Simulation summary

Mg2HgZnS4 [#8], biaxially strained by +3% in the (010) plane by PBEsol -> V/N 23 Å3/atom
TaW4Cr4 [#139], under 6 GPa pressure by PBEsol -> V/N 14 Å3/atom
AgAl3 [#194] by LDA -> V/N 17 Å3/atom
FeNi [#221] by MACE-MPA-0 (machine-learned potential) -> V/N 12 Å3/atom [lab value: FeNi (P4/mmm): volume = 11.49 Å³/atom (diffraction)]
HgBr2 [#36], under 4.5 GPa pressure by rev-vdW-DF2 -> V/N 26 Å3/atom [lab value: HgBr2 (Cmc21) at ambient pressure: volume = 32.73 Å³/atom (diffraction)]
Sc5In3 [#65] by r²SCAN (remark: doubtful: it relaxed to a cell whose proportions differ from the given one's by over 8%) -> V/N 23 Å3/atom
Al3Si5N9O [#57] by r²SCAN -> V/N 10 Å3/atom
CsAgCdS2 [#119] by BLYP -> V/N 30 Å3/atom
Ba2UAu2S5 [#12] by r²SCAN (remark: doubtful: the cell isn't fully relaxed) -> V/N 25 Å3/atom
PtGe2SeTe2 [#44] by r²SCAN -> V/N 25 Å3/atom
Cd3S2Se [#160] by Stillinger-Weber (force field) -> V/N 26 Å3/atom
BaMgS2 [#59] by r²SCAN -> V/N 25 Å3/atom
FeIrPdGa [#216] by SevenNet-0 (machine-learned potential) -> V/N 14 Å3/atom
MgTiIrAl [#216] by PBEsol -> V/N 15 Å3/atom
ScMnGe [P-62m] by AM05 -> V/N 16 Å3/atom
Sc4Ag4Te7Se [#160] by PET-OMAD-S (machine-learned potential) -> V/N 25 Å3/atom